hafnium tungsten oxide (HfWO5) (Pmn2_1, no. 31); MACE-MPA-0 (machine-learned potential) (remark: without LO-TO splitting); ω_max(Γ) 859 cm^-1
BN (Fmm2, no. 42), at 1 GPa; GFN1-xTB (tight binding) (remark: without LO-TO splitting); ω_max(Γ) 1261 cm^-1 [lab value: BN (hexagonal, AA' stacking, P63/mmc) at ambient pressure: highest zone-centre phonon = 1366 cm⁻¹ (Raman spectroscopy)]
Fe-Pt-Ni compound FePt2Ni5 (P4/mmm, no. 123); EAM (force field) (remark: without LO-TO splitting); ω_max(Γ) 284 cm^-1
CdZn5S4Se2 (P3m1); DFT-PBE (remark: without LO-TO splitting); ω_max(Γ) 324 cm^-1
Sc2AlN3 (Immm), -3% biaxial strain in the (001) plane; DFT-r2SCAN (remark: without LO-TO splitting); ω_max(Γ) 667 cm^-1
yttrium copper indium oxide (YCu2InO4) (P-3m1, no. 164); MACE-MPA-0 (machine-learned potential) (remark: without LO-TO splitting); ω_max(Γ) 672 cm^-1
Sn2CGe (Pmm2, no. 25); PET-OMAD-S (machine-learned potential) (remark: doubtful: it relaxed to a cell whose proportions differ from the given one's by over 8%; without LO-TO splitting); ω_max(Γ) 623 cm^-1
ordered In0.5Ga0.5AlO3 (R3, no. 146); DFT-PBE (remark: without LO-TO splitting); ω_max(Γ) 665 cm^-1
AgInPCl (P3m1, no. 156), under biaxial strain of +4.5% in the (10-10) plane, other dimensions fixed; PET-OMAD-S+D3(BJ) (machine-learned potential) (remark: without LO-TO splitting); ω_max(Γ) 313 cm^-1
Ca-In compound Ca3In (Fm-3m, no. 225); DFT-PBEsol (remark: without LO-TO splitting); ω_max(Γ) 186 cm^-1
In5Sb4Bi (Cm, no. 8); PET-OMat-S (machine-learned potential) (remark: without LO-TO splitting); ω_max(Γ) 165 cm^-1
CaAuAs (P63/mmc), +2% biaxial strain in the (10-10) plane; vdW-DF-cx (remark: without LO-TO splitting); ω_max(Γ) 217 cm^-1
tantalum sulfide (TaS2), sheet, in-plane strain: -1.2%, biaxial; PET-OMAD-S (machine-learned potential) (remark: without LO-TO splitting); ω_max(Γ) 387 cm^-1
wurtzite GaAs (P63mc); RPBE+D3 (remark: without LO-TO splitting); ω_max(Γ) 263 cm^-1 [lab value: GaAs (P63mc): highest zone-centre phonon = 267 cm⁻¹ (nanostructure, Raman scattering at room temperature)]
LiRhAl2 (Fm-3m), +2% biaxial strain in the (001) plane, other dimensions held; PET-OMat-S (machine-learned potential) (remark: without LO-TO splitting); ω_max(Γ) 417 cm^-1
vanadium tungsten nitride (VWN2) (Pmm2, no. 25); PET-OMat-S (machine-learned potential) (remark: without LO-TO splitting); ω_max(Γ) 632 cm^-1
barium cobalt tantalum oxide (Ba2CoTaO6) (P4/mmm, no. 123); SevenNet-l3i5 (machine-learned potential) (remark: without LO-TO splitting); ω_max(Γ) 646 cm^-1
Ru3Co2Ni3 (P-4m2); PET-OMat-S (machine-learned potential) (remark: without LO-TO splitting); ω_max(Γ) 242 cm^-1
4H-Ge; DFT-PBEsol (remark: without LO-TO splitting); ω_max(Γ) 286 cm^-1 [lab value: Ge (Fd-3m): highest zone-centre phonon = 301 cm⁻¹ (Raman spectroscopy)]
SrCaAsCl (Pmmm, no. 47); PET-OMat-S (machine-learned potential) (remark: without LO-TO splitting); ω_max(Γ) 221 cm^-1
CuPt-ordered Ga0.5Al0.5As; DFT (LDA) (remark: without LO-TO splitting); ω_max(Γ) 366 cm^-1
ordered Mg0.5Hg0.5S (R3m, no. 160); DFT-r2SCAN (remark: without LO-TO splitting); ω_max(Γ) 333 cm^-1
Y-Hf-Nb compound Y2HfNb (Pmm2, no. 25); PET-MAD-S 1.6 (machine-learned potential) (remark: without LO-TO splitting); ω_max(Γ) 164 cm^-1
tantalum niobium bismuth oxide (TaNb2BiO10) (Amm2, no. 38); DFT-PBE (remark: without LO-TO splitting); ω_max(Γ) 927 cm^-1